According to PBEsol, tetragonal NbWMo intermetallic [I4mm] has a lattice constant a of 3.176 Å, a lattice constant c of 9.575 Å, a density of 12.82 g/cm³ and a mean distance to the nearest neighbour of 2.734 Å. According to PBEsol, trigonal tantalum tungsten carbide (TaWC) [P3m1] has a lattice constant a of 3.073 Å, a lattice constant c of 4.741 Å, a density of 16.14 g/cm³ and a mean distance to the nearest neighbour of 2.133 Å. According to PBEsol, Heusler ScAu2In has a lattice constant a of 6.686 Å, a density of 12.30 g/cm³ and a mean distance to the nearest neighbour of 2.895 Å. Experiment gives ScAu2In (Fm-3m) a = 6.692 Å. According to PBEsol, D022 vanadium trialuminide [I4/mmm] (uniaxially strained by -1.6% along [110]) has a lattice constant a of 3.710 Å, a lattice constant c of 8.268 Å, a density of 3.849 g/cm³, a mean distance to the nearest neighbour of 2.601 Å, a shortest distance from V to its first shell of neighbours of 2.601 Å and a longest distance from V to its first shell of neighbours of 2.777 Å. Experiment gives unstrained VAl3 (D022, I4/mmm) a = 3.78, c = 8.321 Å. According to PBEsol, Na [P63/mmc] has a lattice constant a of 3.685 Å, a lattice constant c of 6.191 Å, a density of 1.049 g/cm³ and a mean distance to the nearest neighbour of 3.685 Å. As measured, it has a = 3.77, c = 6.15 Å (hcp) and a density of 1.0095 g/cm³ (hcp, 5 K). According to PBEsol, hexagonal close-packed technetium has a lattice constant a of 2.722 Å, a lattice constant c of 4.355 Å, a density of 11.63 g/cm³ and a mean distance to the nearest neighbour of 2.685 Å. Measurements on it find a = 2.74, c = 4.399 Å (hcp, 293 K) and a density of 11490 kg/m³ (isotope 99Tc). According to PBEsol, trigonal lanthanum aluminum germanide (LaAl2Ge2) [P-3m1] has a lattice constant a of 4.280 Å, a lattice constant c of 6.935 Å, a density of 5.104 g/cm³ and a mean distance to the nearest neighbour of 2.661 Å. Experiment gives LaAl2Ge2 (P-3m1) a = 4.297, c = 7.013 Å (diffraction). At the PBEsol level, LiGa [Fd-3m] (remark: doubtful) shows a lattice constant a of 6.152 Å, a mean distance to the nearest neighbour of 2.664 Å, a shortest distance from Ga to its first shell of neighbours of 2.664 Å and a longest distance from Ga to its first shell of neighbours of 2.664 Å. In experiments on LiGa (Fd-3m), a = 6.15 Å (NaTl type, measured at 300 K, corrected to 10 K for thermal expansion). At the PBEsol level, rhombohedral TiSiC2 [R3m] (uniaxially strained by +2% along [1-100]) shows a lattice constant a of 3.212 Å, a lattice constant c of 15.92 Å, a density of 3.547 g/cm³, a mean distance to the nearest neighbour of 1.929 Å, a shortest distance from Si to its first shell of neighbours of 1.900 Å and a longest distance from Si to its first shell of neighbours of 1.943 Å. According to PBEsol, fcc silver has a lattice constant a of 4.054 Å, a density of 10.75 g/cm³, a mean distance to the nearest neighbour of 2.867 Å and a shortest distance from Ag to another atom of 2.867 Å. As measured, Ag (Fm-3m) has a = 4.09 Å (fcc, 300 K, derived from recommended density) and a density of 10.5 g/cm³ (pure). According to PBEsol, H-phase Ti2CS has a lattice constant a of 3.165 Å, a lattice constant c of 11.15 Å, a density of 4.802 g/cm³, a mean distance to the nearest neighbour of 2.224 Å, a shortest distance from S to its first shell of neighbours of 2.479 Å and a longest distance from S to its first shell of neighbours of 2.479 Å. As measured, it has a = 3.21, c = 11.22 Å (MAX phase) and a density of 4.62 g/cm³ (211 MAX phase). According to PBEsol, trigonal BeZnSeTe [P3m1] (biaxially strained by +0.75% in the (0001) plane) has a lattice constant a of 3.996 Å, a lattice constant c of 6.505 Å, a density of 5.188 g/cm³, a mean distance to the nearest neighbour of 2.339 Å, a shortest distance from Be to its first shell of neighbours of 2.226 Å and a longest distance from Be to its first shell of neighbours of 2.448 Å. According to PBEsol, α-lithium aluminate [R-3m] (at p = 1.5 GPa) has a lattice constant a of 2.798 Å, a lattice constant c of 14.13 Å, a density of 3.429 g/cm³, a mean distance to the nearest neighbour of 1.958 Å, a shortest distance from O to its first shell of neighbours of 1.913 Å and a longest distance from O to its first shell of neighbours of 2.093 Å. Experiment gives LiAlO2 (R-3m) at ambient pressure a = 2.8, c = 14.216 Å (powder, X-ray diffraction). Experiment gives LiAlO2 (α, R-3m) at ambient pressure a density of 3.401 g/cm³. According to PBEsol, B1 scandium antimonide (at p = 1.5 GPa) has a lattice constant a of 5.766 Å, a density of 5.777 g/cm³, a mean distance to the nearest neighbour of 2.883 Å, a shortest distance from Sc to its first shell of neighbours of 2.883 Å, a longest distance from Sc to its first shell of neighbours of 2.883 Å and a change in volume of -1.972 %. Experiment gives ScSb (NaCl type, Fm-3m) at ambient pressure a = 5.859 Å. At the PBEsol level, cubic C (carbon) [Fd-3m] (at p = 12 GPa) shows a lattice constant a of 3.527 Å, a density of 3.638 g/cm³, a mean distance to the nearest neighbour of 1.527 Å, a shortest distance from C to its first shell of neighbours of 1.527 Å, a longest distance from C to its first shell of neighbours of 1.527 Å and a change in volume of -2.509 %. Experimentally, C (diamond, Fd-3m) at ambient pressure has a = 3.567 Å (298 K, natural specimen, X-ray diffraction) and a density of 3515 kg/m³ (CVD diamond). According to PBEsol, Pt2Si [I4/mmm] (-3% biaxial strain in the (001) plane) has a lattice constant a of 3.811 Å, a lattice constant c of 6.175 Å, a density of 15.49 g/cm³, a mean distance to the nearest neighbour of 2.452 Å, a shortest distance from Pt to its first shell of neighbours of 2.452 Å and a longest distance from Pt to its first shell of neighbours of 3.088 Å. Experimentally, unstrained Pt2Si (I4/mmm) has a density of 16.268 g/cm³ (X-ray). Experimentally, unstrained Pt2Si (I4/mmm) has a = 3.948, c = 5.963 Å (diffraction). According to PBEsol, zinc-blende cadmium telluride has a lattice constant a of 6.493 Å, a density of 5.824 g/cm³ and a mean distance to the nearest neighbour of 2.812 Å. Experimentally, it has a = 6.481 Å and a density of 5.86 g/cm³ (300 K). At the PBEsol level, zinc-blende gallium arsenide (biaxially strained by -1.5% in the (111) plane) shows a lattice constant a of 5.648 Å, a density of 5.335 g/cm³, a mean distance to the nearest neighbour of 2.441 Å, a shortest distance from Ga to its first shell of neighbours of 2.441 Å, a longest distance from Ga to its first shell of neighbours of 2.461 Å and a strain normal to the (111) plane of 0.767 %. When unstrained GaAs (F-43m) is measured, the density is 5.3 g/cm³ (298 K). When unstrained GaAs (zincblende, F-43m) is measured, a = 5.653 Å (table headed low temperature). According to r2SCAN, Ge3Si [P3m1] (-3% biaxial strain in the (0001) plane) has a lattice constant a of 3.830 Å, a lattice constant c of 6.578 Å, a density of 4.888 g/cm³, a mean distance to the nearest neighbour of 2.374 Å, a shortest distance from Ge to its first shell of neighbours of 2.361 Å and a longest distance from Ge to its first shell of neighbours of 2.452 Å. At the PBEsol level, cubic calcium fluoride shows a lattice constant a of 5.427 Å, a density of 3.245 g/cm³ and a mean distance to the nearest neighbour of 2.350 Å. Experimentally, it has a = 5.463 Å (fluorite type) and a density of 3.2 g/cm³ (fluorite, colorless). According to PBEsol, C15 HfW2 [Fd-3m] (-0.5% uniaxial strain along [111]) has a lattice constant a of 7.537 Å, a density of 16.95 g/cm³, a mean distance to the nearest neighbour of 2.811 Å, a shortest distance from Hf to its first shell of neighbours of 3.116 Å, a longest distance from Hf to its first shell of neighbours of 3.268 Å and a mean transverse strain of 0.152 %. In experiments on unstrained HfW2 (Fd-3m), a = 7.571 Å (diffraction). In experiments on unstrained HfW2 (Fd-3m), the density is 16.8 g/cm³ (approximate). At the PBEsol level, tetragonal InBN2 [P-4m2] (biaxially strained by -3% in the (001) plane) shows a lattice constant a of 2.831 Å, a lattice constant c of 4.751 Å, a density of 6.699 g/cm³, a mean distance to the nearest neighbour of 1.752 Å, a shortest distance from In to its first shell of neighbours of 2.108 Å and a longest distance from In to its first shell of neighbours of 2.108 Å. At the PBEsol level, β-tin (biaxially strained by +1.6% in the (001) plane) shows a lattice constant a of 5.911 Å, a lattice constant c of 3.124 Å, a density of 7.224 g/cm³, a mean distance to the nearest neighbour of 3.057 Å, a shortest distance from Sn to its first shell of neighbours of 3.057 Å and a longest distance from Sn to its first shell of neighbours of 3.124 Å. As measured, unstrained Sn (white tin (β, body-centred tetragonal), I41/amd) has a density of 7.3 g/cm³. As measured, unstrained Sn (β, I41/amd) has a = 5.831, c = 3.182 Å. According to PBEsol, tetragonal Ga2BAs3 [I-4m2] has a lattice constant a of 3.774 Å, a lattice constant c of 16.54 Å, a density of 5.287 g/cm³ and a mean distance to the nearest neighbour of 2.301 Å. According to PBEsol, hexagonal SrIn2 intermetallic [P6_3/mmc] has a lattice constant a of 4.999 Å, a lattice constant c of 7.938 Å, a density of 6.133 g/cm³ and a mean distance to the nearest neighbour of 3.087 Å. According to PBEsol, CuAu-type In0.5Ga0.5P has a lattice constant a of 3.989 Å, a lattice constant c of 5.691 Å, a density of 4.521 g/cm³ and a mean distance to the nearest neighbour of 2.417 Å. At the r2SCAN level, cubic sodium selenoantimonate shows a lattice constant a of 7.489 Å, a density of 4.006 g/cm³, a mean distance to the nearest neighbour of 2.711 Å, a shortest distance from Sb to its first shell of neighbours of 2.493 Å and a longest distance from Sb to its first shell of neighbours of 2.493 Å. In experiments on it, a = 7.48 Å (powder XRD). According to PBEsol, rhombohedral yttrium oxyfluoride has a lattice constant a of 3.774 Å, a lattice constant c of 18.81 Å, a density of 5.322 g/cm³ and a mean distance to the nearest neighbour of 2.304 Å. In the lab, YOF (R-3m) shows a = 3.826, c = 18.966 Å (β, rhombohedral) and a density of 5.23 g/cm³ (rhombohedral, powder, X-ray density, X-ray diffraction). According to PBEsol, rock-salt potassium chloride [Fm-3m] has a lattice constant a of 6.223 Å, a density of 2.055 g/cm³, a mean distance to the nearest neighbour of 3.111 Å and a mean distance from K to its 6 nearest neighbours of 3.111 Å. Experiment gives KCl (Fm-3m) a = 6.293 Å (fcc, 298 K) and a density of 1.99 g/cm³ (sylvine, cubic). At the PBEsol level, tetragonal ordered In0.5Ga0.5N [P-4m2] (biaxially strained by +1% in the (110) plane) shows a lattice constant a of 3.335 Å, a lattice constant c of 4.834 Å, a density of 6.568 g/cm³, a mean distance to the nearest neighbour of 2.020 Å, a shortest distance from Ga to its first shell of neighbours of 1.978 Å and a longest distance from Ga to its first shell of neighbours of 1.978 Å. At the PBEsol level, RhO2 [P42/mnm] (-4.5% biaxial strain in the (110) plane) shows a lattice constant a of 4.430 Å, a lattice constant c of 2.940 Å, a density of 7.784 g/cm³, a mean distance to the nearest neighbour of 1.884 Å, a shortest distance from Rh to its first shell of neighbours of 1.839 Å and a longest distance from Rh to its first shell of neighbours of 1.963 Å. Experiment gives unstrained RhO2 (P42/mnm) a = 4.486, c = 3.088 Å (powder) and a density of 7.2 g/cm³. According to PBEsol, rock-salt CaO [Fm-3m] has a lattice constant a of 4.776 Å, a density of 3.419 g/cm³, a mean distance to the nearest neighbour of 2.388 Å and a mean distance from Ca to its 6 nearest neighbours of 2.388 Å. In the lab, it shows a = 4.811 Å (fcc, 298 K) and a density of 3.35 g/cm³ (theoretical density).